DFT results

crystal & symmetry & system & theory & average volume per atom [Å³ per atom] & lab value \\
\hline
alpha-Ti & P63/mmc & -1.2% biaxial strain in the (0001) plane & PET-OMAD-S (machine-learned potential) & 16.5 & unstrained Ti (P63/mmc): volume = 17.66 Å³/atom (diffraction) \\
AlV2C MAX phase & P6_3/mmc & pressurized to 6 GPa & PET-MAD-S 1.6 (machine-learned potential) & 11.4 & - \\
zinc-blende ZnSe & F-43m & - & GGA-PBEsol & 22.3 & volume = 22.55 Å³/atom (diffraction) \\
ScMg & R-3m & - & PET-OMAD-S (machine-learned potential) & 22.6 & - \\
AlB2-type ZrB2 & P6/mmm & - & GGA-PBE & 10.3 & volume = 10.18 Å³/atom (diffraction) \\
zinc-blende BN & - & pressurized to 6 GPa & PET-MAD-S 1.6 (machine-learned potential) & 5.8 & BN (F-43m) at ambient pressure: volume = 5.91 Å³/atom (diffraction) \\
cubic CdCsCl3 & - & pressurized to 1.5 GPa & GGA-PBEsol & 27.2 & CdCsCl3 (Pm-3m) at ambient pressure: volume = 28.12 Å³/atom (diffraction) \\
body-centered cubic Li & - & -3% biaxial strain parallel to (001) & r²SCAN & 20.9 & unstrained Li (Im-3m): volume = 21.61 Å³/atom (293 K, diffraction) \\
2H-SiC & - & +3% biaxial strain parallel to (0001) & SevenNet-l3i5 (machine-learned potential) & 11.0 & unstrained SiC (P63mc): volume = 10.34 Å³/atom (diffraction) \\
NaRb2 & P-3m1 & - & GGA-PBEsol & 67.3 & - \\
GaAuLi2 & F-43m & - & GGA-PBEsol & 14.5 & volume = 14.81 Å³/atom (diffraction) \\
ScZr2B6 & R-3m & - & LDA & 9.8 & - \\